Task: estimate the HSE06 result for Tl3GaS3 in Cmc21.
Answer: calculated minimum direct band gap 1.86 eV

Task: estimate the HSE06 result for molybdenum trioxide (MoO₃) in R3c.
Answer: calculated minimum direct band gap 3.88 eV
In the lab, MoO3 (orthorhombic alpha-MoO3, Pnma) shows a smallest direct gap of 3.2 eV (nanostructure, diffuse reflectance spectroscopy).